Simulation summary

| Crystal | Symmetry | Case | Functional | Result | experimental value |
|---|---|---|---|---|---|
| SrLa2Pd9 | R-3m | under 12 GPa pressure | r2SCAN | lattice constant a 5.301 Å; lattice constant c 26.31 Å; density 10.29 g/cm³; mean distance to the nearest neighbour 2.739 Å; shortest distance from Sr to its first shell of neighbours 3.061 Å; longest distance from Sr to its first shell of neighbours 3.635 Å | - |
| Fe4Co2PdNi | P4mm | -1% strain applied along the [110] axis | PBEsol | lattice constant a 2.657 Å; lattice constant c 13.03 Å; density 9.146 g/cm³; mean distance to the nearest neighbour 2.449 Å; shortest distance from Co to its first shell of neighbours 2.379 Å; longest distance from Co to its first shell of neighbours 2.953 Å | - |
| Ba4Au2BiP | Pmmm | - | HSE06 | lattice constant a 5.729 Å; lattice constant b 5.728 Å; lattice constant c 8.150 Å; density 7.345 g/cm³; mean distance to the nearest neighbour 3.485 Å; shortest distance from Au to its first shell of neighbours 3.454 Å | - |
| MnGa2SbO8 | Cmmm | at 20 GPa | r2SCAN | lattice constant a 6.155 Å; lattice constant b 6.245 Å; lattice constant c 5.883 Å; density 6.523 g/cm³; mean distance to the nearest neighbour 1.857 Å; shortest distance from O to its first shell of neighbours 1.796 Å | - |
| Y2In4O9 | Cm | biaxial ε∥ = +2%, (001) plane | r2SCAN | lattice constant a 14.16 Å; lattice constant b 3.434 Å; lattice constant c 8.303 Å; density 6.579 g/cm³; mean distance to the nearest neighbour 2.168 Å; shortest distance from Y to its first shell of neighbours 2.196 Å | - |
| MnRu2Li | R-3m | - | PBEsol | lattice constant a 4.063 Å; lattice constant c 9.933 Å; density 9.263 g/cm³; mean distance to the nearest neighbour 2.483 Å; shortest distance from Mn to its first shell of neighbours 2.482 Å; longest distance from Mn to its first shell of neighbours 2.488 Å | - |
| MnFe | P-3m1 | - | r2SCAN | lattice constant a 3.830 Å; lattice constant c 4.833 Å; density 8.988 g/cm³; mean distance to the nearest neighbour 2.280 Å | - |
| Pb2GeMgTe4 | Cmmm | under 6 GPa pressure | r2SCAN | lattice constant a 8.590 Å; lattice constant b 12.13 Å; lattice constant c 4.308 Å; density 7.558 g/cm³; mean distance to the nearest neighbour 3.020 Å; shortest distance from Pb to its first shell of neighbours 3.034 Å | - |
| LaYAl2O6 | P4/mmm | - | r2SCAN | lattice constant a 3.733 Å; lattice constant c 7.466 Å; density 6.027 g/cm³; mean distance to the nearest neighbour 2.010 Å | - |
| SnZnGe2O6 | R3 | R3 ordering, 100% unlike pairs | r2SCAN | lattice constant a 5.241 Å; lattice constant c 13.27 Å; density 6.710 g/cm³; mean distance to the nearest neighbour 1.957 Å | - |
| HfFeAl5 | P4/mmm | - | r2SCAN | lattice constant a 4.081 Å; lattice constant c 6.649 Å; density 5.536 g/cm³; mean distance to the nearest neighbour 2.544 Å; shortest distance from Fe to its first shell of neighbours 2.408 Å; longest distance from Fe to its first shell of neighbours 2.408 Å | - |
| FrCs3H4O4 | P1 | P1 ordering, 50% unlike pairs | HSE06 | lattice constant a 6.280 Å; lattice constant b 6.357 Å; lattice constant c 6.358 Å; density 4.827 g/cm³; mean distance to the nearest neighbour 1.658 Å | - |
| In2TeSe | P-6m2 | - | HSE06+D3 | lattice constant a 4.178 Å; lattice constant c 17.53 Å; density 5.465 g/cm³; mean distance to the nearest neighbour 2.736 Å | - |
| ZrMo2O8 | P-3m1 | - | HSE06+D3 | lattice constant a 5.866 Å; lattice constant c 6.078 Å; density 3.769 g/cm³; mean distance to the nearest neighbour 1.771 Å; shortest distance from Zr to its first shell of neighbours 2.074 Å; longest distance from Zr to its first shell of neighbours 2.074 Å | ZrMo2O8 (phase not stated): density = 3.9 g/cm³ |
| TiMo2TaSi4 | Pmm2 | biaxial ε∥ = +2.4%, (100) plane | r2SCAN | lattice constant a 3.047 Å; lattice constant b 8.149 Å; lattice constant c 4.900 Å; density 7.277 g/cm³; mean distance to the nearest neighbour 2.616 Å; shortest distance from Si to its first shell of neighbours 2.580 Å | - |
| FeNi5 | P4/mmm | - | PBEsol | lattice constant a 2.457 Å; lattice constant c 10.45 Å; density 9.194 g/cm³; mean distance to the nearest neighbour 2.449 Å | - |
| C6H4Br2O2Se | Pc | under 0.5 GPa pressure | r2SCAN+D3(BJ) | lattice constant a 3.936 Å; lattice constant b 11.01 Å; lattice constant c 9.666 Å; density 2.894 g/cm³; mean distance to the nearest neighbour 1.351 Å; shortest distance from O to its first shell of neighbours 1.353 Å | C6H4Br2O2Se (Pc): a = 4.015, b = 11.236 Å (120 K, X-ray diffraction, on the paper's own axes) |
| Fe6Pt5Ni | Immm | - | PBEsol | lattice constant a 3.744 Å; lattice constant b 7.418 Å; lattice constant c 11.24 Å; density 14.56 g/cm³; mean distance to the nearest neighbour 2.593 Å; shortest distance from Pt to its first shell of neighbours 2.562 Å | - |
| wurtzite ZnTe | - | biaxial ε∥ = +1.5%, (11-20) plane | HSE06 | lattice constant a 4.372 Å; lattice constant c 7.235 Å; density 5.420 g/cm³; mean distance to the nearest neighbour 2.669 Å; shortest distance from Te to its first shell of neighbours 2.669 Å; longest distance from Te to its first shell of neighbours 2.693 Å | unstrained ZnTe (F-43m): density = 5.72 g/cm³; unstrained ZnTe (wurtzite, P63mc): a = 4.31, c = 7.09 Å (298 K) |
| In2Ga2STe5 | Cm | - | HSE06 | lattice constant a 14.12 Å; lattice constant b 4.201 Å; lattice constant c 12.26 Å; density 5.220 g/cm³; mean distance to the nearest neighbour 2.599 Å; β of the conventional cell 114.6 ° | - |
| CoGa3 | P42/mnm | - | r2SCAN | lattice constant a 6.181 Å; lattice constant c 6.399 Å; density 7.285 g/cm³; mean distance to the nearest neighbour 2.344 Å | a = 6.23, c = 6.431 Å (tetragonal) |
| MgAl2Nb6C3 | Cm | Cm ordering, 67% unlike pairs | r2SCAN | lattice constant a 5.385 Å; lattice constant b 9.324 Å; lattice constant c 7.365 Å; density 6.221 g/cm³; mean distance to the nearest neighbour 2.359 Å | - |
| MgZnNa4Si2Se8 | Amm2 | under 3 GPa pressure | HSE06 | lattice constant a 7.764 Å; lattice constant b 7.759 Å; lattice constant c 13.29 Å; density 3.608 g/cm³; mean distance to the nearest neighbour 2.407 Å; shortest distance from Mg to its first shell of neighbours 2.540 Å | - |
| HfZrPtS6 | P3m1 | - | rev-vdW-DF2 | lattice constant a 3.607 Å; lattice constant c 16.74 Å; density 5.785 g/cm³; mean distance to the nearest neighbour 2.502 Å | - |